Computed values

Formula, Space group, Functional, Bulk modulus [GPa], measured
Y2ZnS4, Fd-3m, r2SCAN+rVV10, 74, -
InGeAsS, R3m, r2SCAN+rVV10, 33, -
O₂₄Te₇W, "R3̄, #148", r2SCAN, 106, -
TiMo2C2, Cmcm, r2SCAN, 289, -
BaLaO₉Si₃Tl, "Cc, #9", r2SCAN, 65, -
Po₂Ru, "Pnnm, #58", r2SCAN, 97, -
BaMgMo₃O₈, "P6₃mc, #186", r2SCAN+U, 94, -
LaSi₂Zn₂, "I4/mmm, #139", r2SCAN, 88, -
BeGeOs, "P4/nmm, #129", r2SCAN, 210, -
F₄H₇Mg₆NO₁₀, "P2₁, #4", r2SCAN+rVV10, 49, -
Ba4SrFeSb2O12, Fmm2, r2SCAN+U, 88, -
Ho3O3(AsO4), C2/m, r2SCAN, 126, -
ordered LaGa₁.₅Al₀.₅N₃, "P1, #1", PBEsol, 148, -
zircon-type ScVO4, I41/amd, r2SCAN+rVV10, 169, "bulk modulus 178 GPa (zircon, 300 K, high-pressure powder XRD)"
ordered YGa₀.₅Al₂.₅, "Cmcm, #63", r2SCAN, 78, -
Ge₂Y, "I4₁/amd, #141", PBEsol, 78, -